In4C2Ge in R3m by rev-vdW-DF2 → density of states within about 0.2 eV of the Fermi level 0.315 states/eV per atom
Be₄PdZn in F4̄3m, on the lattice of Be4CuZn by PBE → density of states within about 0.2 eV of the Fermi level 0.165 states/eV per atom
MgZnAl₄O₈ in F4̄3m by SevenNet-0 (machine-learned potential) → lowest optical phonon at the zone centre (negative if imaginary) 189.1 cm⁻¹
Nb₂C in P3̄m1, -0.75% uniaxial strain along [11-20] by PBEsol → density of states within about 0.2 eV of the Fermi level 0.467 states/eV per atom
ScBi2FeO6 in R3, +2% biaxial strain in the (0001) plane, other dimensions held by SevenNet-0 (machine-learned potential) → energy relative to the unstrained cell 8.123 meV/atom, mean in-plane stress, positive in tension 4.638 GPa
PbSi₅C₆ in P3m1, +0.8% biaxial strain in the (10-10) plane by PBE0@PBE → calculated smallest direct gap 2.454 eV
TiAg₃ in Pm3̄m by EAM (force field) → bulk modulus 109 GPa
RhPd in P4/mmm by PBEsol → volume 14.1 Å³ per atom
Cu₂O in Pn3̄m, at 2 GPa by PBE+U → volume 13.7 Å³ per atom; vs experiment: Cu2O (Pn-3m) at ambient pressure: volume 12.97 Å³/atom (diffraction)
NaNCO in R3m, +1.6% uniaxial strain along [0001] by PBE → mean transverse strain -0.540 %
Hg₂SeTe in R3m by r²SCAN → density 7.762 g/cm³, mean distance to the nearest neighbour 2.719 Å, lattice constant a 4.516 Å, lattice constant c 22.09 Å, mean distance from the Hg site to its 4 nearest neighbours 2.765 Å
Zn₃Ge₂ in P4/mbm by PBE → volume 18.4 Å³ per atom
Mg₃CdZn₄O₈ in Pm by HSE06 → calculated smallest direct gap 2.821 eV
MgCdSn₂O₆ in R3, +1.5% biaxial strain in the (10-10) plane by PBEsol → lattice constant c 14.64 Å, density 6.318 g/cm³, mean distance to the nearest neighbour 2.077 Å, shortest distance from Sn to its first shell of neighbours 2.051 Å, longest distance from Sn to its first shell of neighbours 2.147 Å, strain normal to the (10-10) plane -1.159 %
W3MoS3Se5 in P3m1 by GFN1-xTB (tight binding) → calculated smallest direct gap 0.861 eV
Si₃Sn in P4̄m2, +1.6% biaxial strain in the (001) plane, other dimensions held by GFN1-xTB (tight binding) (remark: without LO-TO splitting) → highest zone-center phonon 425 cm⁻¹